DFT results

cubic Pt1 Si1 V1(110) slab in F-43m, 4.1 Å thick film
functional: DFT-PBEsol
highest spin magnetic moment among all atomic sites: 0.990 μB

trigonal Cr1 Fe1 Te2(10-10) slab in P-3m1, 10.4 Å thick film
functional: DFT-PBEsol
highest spin magnetic moment among all atomic sites: 2.932 μB

monoclinic Ag1 Cr1 S1 Te1 in Cm
functional: rSCAN
highest spin magnetic moment among all atomic sites: 3.061 μB

trigonal Al1 Ga5 P6 in P3m1, neutral gallium monovacancy (V_{Ga}) (site 1 of 5), supercell size: 48 atoms
functional: DFT (LDA)
highest spin magnetic moment among all atomic sites: 0.382 μB

rhombohedral chromium trifluoride (CrF₃) in R-3c
functional: DFT-r2SCAN
highest spin magnetic moment among all atomic sites: 2.860 μB
measured: ordered moment 3 μB (for Cr, 4.2 K)

monoclinic Al6 As3 P1 Sb2 in Cm, neutral arsenic monovacancy (V_{As}) (site 3 of 3), supercell size: 36 atoms
functional: mBJ
highest spin magnetic moment among all atomic sites: 0.045 μB

cubic Cr1 Cs1 F6 K1 Rb1 in F-43m
functional: DFT-HSE06
highest spin magnetic moment among all atomic sites: 2.857 μB

H2FeSO5 in C2/c
functional: LAK
highest spin magnetic moment among all atomic sites: 3.675 μB

cubic F12 Mg4 Na1 Rb3 in Im-3m, neutral hydrogen interstitial defect (Hᵢ), supercell size: 40 atoms
functional: DFT-PBE
remark: doubtful
highest spin magnetic moment among all atomic sites: 0.653 μB

trigonal rubidium iron molybdate (RbFeMo₂O₈) in P-3m1, (10-10) facet, 4.9 Å thick film
functional: DFT (LDA)
highest spin magnetic moment among all atomic sites: 0.570 μB

spinel tin(IV) nitride in Fd-3m, indium at the tin position (In_{Sn}) (4-fold site), site fraction 1/12
functional: TPSS
highest spin magnetic moment among all atomic sites: 0.095 μB

trigonal Br6 Cs2 Mg1 Ti1 in P-3m1
functional: SCAN
highest spin magnetic moment among all atomic sites: 1.603 μB

NaH in I4/mmm, Sr substituting for Na, under +1% of biaxial strain in the (001) plane, 1 in 16
functional: DFT-PBEsol
highest spin magnetic moment among all atomic sites: 0.118 μB

rhombohedral B2 O7 Sr1 Ti2 in R32
functional: revTPSS
highest spin magnetic moment among all atomic sites: 0.893 μB

Bi4 S3 Te3, arsenic at the sulfur position (As_{S}) (3-fold site) in a sheet, site fraction 1/6
functional: DFT-PBE
highest spin magnetic moment among all atomic sites: 0.207 μB

rhombohedral manganese monosulfide (MnS) in R-3m
functional: DFT-PBE
highest spin magnetic moment among all atomic sites: 4.084 μB
measured: MnS (Fm-3m): ordered moment 4.54 μB (for Mn, at 4.2 K, by neutron diffraction)